Simulation summary

Al₃Ga₅P₄As₄ (P-1, No. 2)
functional: DFT-PBEsol
energy of formation: -0.12 eV/atom

Ni4Au2Cu2Ag (Cm)
functional: DFT-r2SCAN
energy of formation: 0.14 eV/atom

Co2AgCu (R3m)
functional: r²SCAN+rVV10
remark: doubtful: it includes the strain energy of another functional's geometry
energy of formation: 0.23 eV/atom

Rb₂Na₂Cu₂SbP (Pm, No. 6)
functional: WC
remark: doubtful: it includes the strain energy of another functional's geometry
energy of formation: -0.29 eV/atom

CaMg₁₁Pd (C2/m, No. 12)
functional: AM05
remark: doubtful: it includes the strain energy of another functional's geometry
energy of formation: -0.12 eV/atom

TaNi2Te3 (P21/m), sheet, 1 layer
functional: DFT (LDA)
remark: doubtful: it includes the strain energy of another functional's geometry
energy of formation: -0.18 eV/atom

Pd₂Au₃Sn₂ (C2/m, No. 12)
functional: PET-OMat-S (machine-learned potential)
energy of formation: -0.26 eV/atom

AlB2-type MgB₂
functional: DFT-r2SCAN
energy of formation: -0.18 eV/atom
lab value: formation enthalpy = -55.66 kJ/mol (calorimetry)

LaBi₂Sb₂ (Cmcm, No. 63)
functional: DFT-HSE06
remark: doubtful: it includes the strain energy of another functional's geometry
energy of formation: -0.50 eV/atom

Ba₃Sc₄O₉ (R-3m, No. 166)
functional: DFT-PBEsol
energy of formation: -3.33 eV/atom

Ti₃VS₈ (Immm, No. 71)
functional: DFT-PBEsol
energy of formation: -1.14 eV/atom

Mn₄Rh₈Al₃Si (Pm-3m, No. 221)
functional: DFT-PBEsol
energy of formation: -0.65 eV/atom

RbAlO₂ (I-42d, No. 122)
functional: DFT-r2SCAN
energy of formation: -2.79 eV/atom

MgBeCd2Te4 (Cm)
functional: MS1
remark: doubtful: it includes the strain energy of another functional's geometry
energy of formation: -0.54 eV/atom

LaRuNAs (P4/nmm, No. 129)
functional: DFT-r2SCAN
energy of formation: -0.98 eV/atom

Sr₆AsP₂At₃ (C2/m, No. 12)
functional: BEEF-vdW
energy of formation: -1.50 eV/atom